* MgAl2TiO6 in P4/mmm: PBEsol (remark: doubtful) electron effective mass m* 0.91 m_e
* Mo3CrN4 in C2/m, 5 GPa: PBEsol atomic volume 9 Å^3/atom
* Ba3ZrSn2O9 in P-3m1: PBEsol (remark: doubtful: it includes the strain energy of another functional's geometry) formation energy per atom -2.7 eV/atom
* Hf2ZrC3 in Cmcm, -1.6% biaxial strain parallel to (001): PBE maximum distance from C to its first-shell neighbors 2.352 angstrom, out-of-plane strain normal to (001) 0.657 %
* HfZrTaO6 in P-3m1, P-3m1-ordered, unlike-pair fraction 33%: MACE-MPA-0 (machine-learned potential) bulk modulus B_0 262 GPa
* Ta3N5 in Cmcm, -2.4% biaxial strain parallel to (001): PBE maximum distance from N to its first-shell neighbors 2.248 angstrom, out-of-plane strain normal to (001) 2.022 %
* Sr2TiMoO6 in I4/m: rSCAN (remark: doubtful: it includes the strain energy of another functional's geometry) formation energy per atom -3.1 eV/atom
* NaCl-type AgCl: PBEsol (remark: without LO-TO splitting) ω_max(Γ) 117 1/cm; vs experiment: highest zone-centre phonon = 105 cm⁻¹ (290 K, far-infrared reflection)
* GeGa4Te7 in P-3m1: rVV10 formation energy per atom -0.1 eV/atom
* TaN in P6_3/mmc: LDA electronic density of states near the Fermi level (within about 0.2 eV) 0.259 states/eV per atom
* MgPbS2 in Pmmn, -2% [100] uniaxial strain: LDA computed E_gap 1.0 eV
* GaPSe4 in I-4, (001) biaxial strain, ε_∥ = -3.6%, ε_⊥ = 0: PBE (remark: without LO-TO splitting) ω_max(Γ) 410 1/cm
* In5GaAs6 in Cm, +2.4% biaxial strain parallel to (001): MACE-MPA-0 (machine-learned potential) atomic volume 30 Å^3/atom
* Ir2Pt2GeSi3 in Pm: PET-OMat-S (machine-learned potential) atomic volume 15 Å^3/atom
* CsBaI3 in Pm-3m: PBE crystallographic density D_x 3.457 g/cc, mean NN distance 3.675 angstrom, unit-cell edge length a 6.787 angstrom, ⟨d_NN⟩ (Ba site, 6-fold coordination) 3.394 angstrom; vs experiment: CsBaI3 (phase not stated): density = 4.8 g/cm³ (single crystal, Eu-doped)
* YPdCd in F-43m: PET-MAD-S 1.6 (machine-learned potential) formation energy per atom -0.6 eV/atom